Simulation summary

r²SCAN predicts that Zr$_6$AgIn intermetallic (No. 200) has a density of 7.33 g/cc, an energy relative to the most stable decomposition products of 31 meV atom⁻¹, a cohesive energy (E$_{coh}$) of 5.08 eV atom⁻¹ and a DOS(E$_F$) of 0.94 per eV per atom. r²SCAN predicts that CuSb (P63/mmc) has a resistivity ρ at 300 K of 12.8 μΩ-cm. r²SCAN gives Nb4O5 (P42/nmc) a formation energy per atom of -2.41 eV atom⁻¹. r2SCANh, of the electrons alone, at long wavelengths gives Al5As3Se3 (Pmm2) a n$_{max}$ − n$_{min}$ of 0.026 and a n of 2.528. r²SCAN predicts that Cu2SiSeS2 (Imm2) has a bulk modulus B of 82 GPa. r²SCAN predicts that rhombohedral cadmium metastannate has a density of 7.13 g/cc, an energy relative to the most stable decomposition products of 1 meV atom⁻¹ and a cohesive energy (E$_{coh}$) of 4.21 eV atom⁻¹. Experimentally, CdSnO3 (perovskite type, Pnma) has a density of 7.615 g/cm³ (X-ray cell volume). HSE06 predicts that Cu2 Hg1 S3 Se1 Si1 (No. 8) has a computed bandgap energy of 1.46 eV. r²SCAN gives HgBeTe2 (I-42d) a lattice thermal conductivity along the most conductive direction at 300 K (BTE, r2SCAN) of 1.72 W/(m·K). r2SCAN+rVV10 predicts that a (0 0 1)-oriented surface of sodium zinc indium telluride NaZn$_2$InTe$_4$ (No. 121) has a γ$_{surf}$ of 0.42 J m⁻². r²SCAN gives Sc4InN3 (P63/mmc) a second-largest principal plasma energy ħω_p as a fraction of the largest of 1, an integrated solar absorptance A$_{sol}$ of an optically flat surface of 53 %, a luminous transmittance in daylight (10 nm film) of 50 %, a Q$_{LSP}$ (−ε′/ε″) at 633 nm of 0.00, a reflectivity at 633 nm of 39 % and an absolute reflectance anisotropy between polarizations at 633 nm of 20 points. vdW-DF-cx gives the hafnium tantalum selenide HfTaSe (No. 129) a cell volume per atom of 19.2 Å³/atom. r²SCAN gives SrTeO$_4$ (strontium tellurate) (No. 60) a phononic thermal conductivity κ$_{ph}$ parallel to the crystallographic a axis at 300 K from the BTE at the r2SCAN level of 3.26 W/(m·K), a b-axis κ$_l$ at T = 300 K obtained by solving the BTE with the r²SCAN functional of 1.80 W/(m·K), a lattice contribution to the c-axis thermal conductivity at 300 K from Boltzmann transport theory at the r2SCAN level of 3.95 W/(m·K), a cutoff MFP giving half of the total lattice thermal conductivity at 300 K by the BTE with the r2SCAN meta-GGA of 21.2 nm, a directionally averaged lattice thermal conductivity κ$_l$ at 300 K for a monoisotopic composition (Peierls–Boltzmann equation, r2SCAN) of 3.04 W/(m·K) and a four-phonon scattering rate of heat-carrying phonons normalized to their total rate at 300 K (Boltzmann equation, r2SCAN functional) of 6.0 %. a photodiode's simulation (drift-diffusion, with HSE06's gap and AMSET on r2SCAN's bands) gives the magnesium zinc telluride MgZn$_3$Te$_4$ (No. 121) (remark: for evenly absorbed light, since the calculation absorbs none) a photodiode 3 dB bandwidth of 24.65 GHz and a J$_{sat}$ of 5957.4 A/cm². r2SCAN+rVV10 predicts that the cadmium niobium oxide Cd$_3$Nb$_6$O$_{11}$ (No. 164) has a shear modulus μ of 64 GPa and a modulus of elasticity in tension of 174 GPa. r²SCAN gives the barium yttrium bismuth oxide Ba$_2$YBiO$_6$ (No. 148) (remark: without LO-TO splitting) a highest phonon wavenumber at q = 0 (without LO–TO splitting) of 691 cm^-1. PBE0 predicts that Li$_2$SiO$_3$ (lithium metasilicate) (No. 36) has a computed bandgap energy of 7.92 eV. r²SCAN gives Co5Pt (C2/m) a density of 11.55 g/cc, an energy relative to the most stable decomposition products of 47 meV atom⁻¹, a cohesive energy (E$_{coh}$) of 4.92 eV atom⁻¹ and a DOS(E$_F$) of 0.79 per eV per atom. r2SCAN+U gives the dysprosium vanadium oxide Dy$_2$VO$_5$ (No. 62) (remark: 4f levels left out) a computed smallest direct gap of 1.77 eV. r2SCAN, with independent particles predicts that the scandium nickel silicide Sc$_2$NiSi (No. 38) has a thin-film extinction coefficient (k) at λ = 248 nm of 1.89 and a film refractive index at 248 nm of 1.84. r2SCAN+rVV10 gives the cesium thulium sulfide Cs$_3$TmS$_3$ (No. 12) a formation energy per atom of -1.74 eV atom⁻¹. r2SCAN+rVV10 predicts that BiSe$_2$ (bismuth diselenide) (No. 12) has a density of 7.30 g/cc, an energy relative to the most stable decomposition products of 15 meV atom⁻¹ and a cohesive energy (E$_{coh}$) of 3.00 eV atom⁻¹. r2SCAN+U predicts that the lutetium nickel manganese oxide Lu$_2$NiMnO$_6$ (No. 14) has a largest site-resolved magnetic moment of 2.70 μ_B, a magnetization of 0.55 T and an energetic preference for ferromagnetism over the lowest-lying alternative ordering of 9 meV per magnetic atom. Experiment gives Lu2NiMnO6 (P21/c) a saturation moment per atom of 0.52 μB (2.5 K, magnetometry). HSE06 gives AgCd2GaO4 (I-42m) a computed bandgap energy of 1.08 eV. r2SCAN+rVV10 gives Cd2TeS (P3m1) a phononic thermal conductivity κ$_{ph}$ parallel to the crystallographic a axis at 300 K from the BTE at the r2SCAN level of 4.05 W/(m·K), a b-axis κ$_l$ at T = 300 K obtained by solving the BTE with the r²SCAN functional of 4.05 W/(m·K), a lattice contribution to the c-axis thermal conductivity at 300 K from Boltzmann transport theory at the r2SCAN level of 3.06 W/(m·K), a cutoff MFP giving half of the total lattice thermal conductivity at 300 K by the BTE with the r2SCAN meta-GGA of 60.7 nm, a directionally averaged lattice thermal conductivity κ$_l$ at 300 K for a monoisotopic composition (Peierls–Boltzmann equation, r2SCAN) of 3.77 W/(m·K) and a four-phonon scattering rate of heat-carrying phonons normalized to their total rate at 300 K (Boltzmann equation, r2SCAN functional) of 33.9 %.